First-principles data

[GGA-PBEsol] La2ZrTiO7 (No. 36): volume = 13.5 Å³/atom
[WC] rutile NiF2 (P42/mnm): volume = 10.9 Å³/atom; vs experiment: volume 11.11 Å³/atom (diffraction)
[GGA-PBE] Cd2SnSe2Te (I4/mmm): volume = 26.8 Å³/atom
[DFT-LDA] AgI (No. 216): volume = 32.0 Å³/atom; vs experiment: volume 34.31 Å³/atom (diffraction)
[PET-OMat-S (machine-learned potential)] Ba3Mg2Hf3As10 (Amm2): volume = 25.1 Å³/atom
[GGA-PBEsol] rock-salt LiCl (Fm-3m), +0.8% biaxial strain in the (110) plane: volume = 16.4 Å³/atom; vs experiment: unstrained LiCl (Fm-3m): volume 17.00 Å³/atom (diffraction)
[r²SCAN] LaYAl2O6 (No. 121), pressurized to 1.5 GPa: volume = 10.4 Å³/atom
[WC] Au2Nb3S6Te (No. 189): volume = 18.7 Å³/atom
[GGA-PBEsol] In2Cu (No. 225), +0.8% axial strain in the [001] direction: volume = 20.5 Å³/atom
[SevenNet-0 (machine-learned potential)] CoPtNi (No. 156): volume = 12.7 Å³/atom
[GGA-PBE] In3AuSn (No. 8), -2% axial strain in the [010] direction: volume = 26.3 Å³/atom
[GGA-PBE] Nb2CN (No. 129), -1.6% axial strain in the [001] direction: volume = 10.9 Å³/atom